DFT results

Cs2AgBiCl6 double perovskite [Fm-3m], -2.4% biaxial strain in the (001) plane by r2SCAN+D3(BJ)-ATM -> V/N 30 Å3/atom [lab value: unstrained Cs2AgBiCl6 (Fm-3m): volume = 31.43 Å³/atom (293 K, diffraction)]
A15 V3Au [Pm-3n], -2.4% biaxial strain in the (001) plane by r2SCAN+SOC -> V/N 14 Å3/atom [lab value: unstrained V3Au (Pm-3m): volume = 15.57 Å³/atom (diffraction)]
GaAlN2 [P3m1], at 9 GPa by PET-OMAD-S (machine-learned potential) -> V/N 10 Å3/atom
potassium sodium indium iodide K$_{2}$NaInI$_{4}$ [P2/m], under uniaxial strain of +0.75% in the [010] direction by GGA-PBEsol -> V/N 40 Å3/atom
gamma-trisilicon tetranitride [Fd$\bar{3}$m], +2% equibiaxial strain in (111) by non-SCC DFTB (tight binding) -> V/N 10 Å3/atom [lab value: unstrained Si3N4 (P63/m): volume = 10.39 Å³/atom (150 K, diffraction)]
intermetallic BaPtAu$_{4}$ [Cmmm], P = 4 GPa by LDA -> V/N 20 Å3/atom
calcium mercury bromide CaHgBr$_{2}$ [R$\bar{3}$m] by HSE -> V/N 47 Å3/atom
Zn2Hg2Se3Te [P3m1] by LDA -> V/N 26 Å3/atom
S [Cmcm] by rVV10 (remark: doubtful: it relaxed to a cell whose proportions differ from the given one's by over 8%) -> V/N 24 Å3/atom [lab value: S (Fddd): volume = 25.76 Å³/atom (298 K, diffraction)]
Li$_{2}$ClBr [P$\bar{4}$m2] by r²SCAN -> V/N 23 Å3/atom
intermetallic Zr$_{4}$FePd [P4/mmm] by SevenNet-l3i5 (machine-learned potential) -> V/N 19 Å3/atom
Ga$_{2}$ZnSiAs$_{4}$ [I$\bar{4}$2m] by OFR2 -> V/N 22 Å3/atom
RhPd [P-3m1] by vdW-DF3-opt1 -> V/N 14 Å3/atom
sodium lithium sulfide NaLiS$_{2}$ [P$\bar{6}$m2] by HISS -> V/N 20 Å3/atom
MgPd2Ga [P4/mmm] by GGA-PBEsol -> V/N 15 Å3/atom
SnMg$_{4}$SSe$_{4}$ [R3m] by GGA-PBEsol -> V/N 21 Å3/atom
Ac2O3 [P-3m1], at 12 GPa by PET-OMat-S+D3(BJ) (machine-learned potential) -> V/N 16 Å3/atom [lab value: Ac2O3 (P-3m1) at ambient pressure: volume = 18.16 Å³/atom (diffraction)]
Rb$_{2}$GeCl$_{5}$Br [I4mm] by GGA-PBEsol -> V/N 28 Å3/atom
strontium dioxide [C2/c], -0.75% equibiaxial strain in (001) by r²SCAN -> V/N 15 Å3/atom [lab value: unstrained SrO2 (I4/mmm): volume = 13.76 Å³/atom (diffraction)]
copper(I) tetracyanoborate [P$\bar{4}$3m], under uniaxial strain of -3% in the [001] direction by optB88-vdW -> V/N 16 Å3/atom
yttrium nickel germanide YNiGe$_{2}$ [Amm2] by HSE -> V/N 20 Å3/atom
SnMo$_{3}$S$_{7}$Te [P3m1], under uniaxial strain of -0.5% in the [1$\bar{1}$00] direction by r2SCAN+D3(BJ) -> V/N 20 Å3/atom
Sc$_{2}$AsN [P4/mmm] by r²SCAN -> V/N 16 Å3/atom
intermetallic Ta$_{3}$Nb$_{2}$ [I4/mmm] by GGA-PBEsol -> V/N 18 Å3/atom